According to r²SCAN, NaBa2Th2Os6Si6 (I4/mmm) has a formation energy per atom of -0.66 eV atom⁻¹. According to r²SCAN, Ti2GaAl(1 0 2) (P4/mmm, tetragonal) has a surface formation energy of 1.79 J/m2. According to r2SCAN+rVV10, BiAl(BO3)2 (C2, monoclinic) has a B0 of 33 GPa. According to r²SCAN, In3Ga4Al5As12 (I-4, tetragonal) has a modulus of rigidity of 41 GPa and a Young's modulus of elasticity of 103 GPa. According to r2SCAN+U, SrLaCrO4 (I4mm) has a volume of 13.3 Å3/atom. At the r²SCAN level, La23MoO24(O2)12 (Pm, monoclinic) shows a crystal density of 6.09 g/cc and a cohesive energy of the solid of 6.27 eV atom⁻¹. Measurements on HgIn2Se4 (I-4) find a band gap of 1.45 eV. According to HSE, HgIn2Se4 (I-42m) has a calculated band-gap energy of 1.35 eV. According to r²SCAN, Ag4GaTa3O12 (P2_1/m, monoclinic) has a volume of 11.6 Å3/atom. At the r²SCAN level, ScHfN2 (P4/nmm) shows a crystal density of 9.10 g/cc, an E_compound − E_competing phases of 43 meV atom⁻¹, a cohesive energy of the solid of 7.06 eV atom⁻¹ and a total DOS at the Fermi energy of 0.20 per eV per atom. At the r²SCAN level, CaAl2Si2-type BaMg2As2 shows a B0 of 49 GPa. According to r²SCAN, a neutral vacancy on the Cu sublattice (V_{Cu}) in Cu2Te2Se (P-1, triclinic) has a change in net spin moment caused by a single vacancy of 0.00 Bohr magnetons. At the r²SCAN level, MnCo4Pt3 (R-3m, rhombohedral) shows a magnetic moment of 1.56 μB per atom. At the r²SCAN level, Th4ZrAgIn2(3 2 1) (I4/mcm, tetragonal) shows a surface formation energy of 1.20 J/m2. At the r²SCAN level, Ti3Co2Au3 (P4/mmm, tetragonal) shows a modulus of rigidity of 46 GPa and a Young's modulus of elasticity of 125 GPa. In experiments on TiAl (L10 (γ), P4/mmm), the formation enthalpy is -75.3 kJ/mol (298 K). According to r²SCAN, TiAl (R-3m) has a formation energy per atom of -0.40 eV atom⁻¹. According to an optimally tuned hybrid (PBE-based), Cs6RbSiAs7S15 (P1, triclinic) has a tuned fraction of short-range exact exchange of 31.1 % and a spread Ω of the Wannier function used in the optimal tuning of 2.25 Å².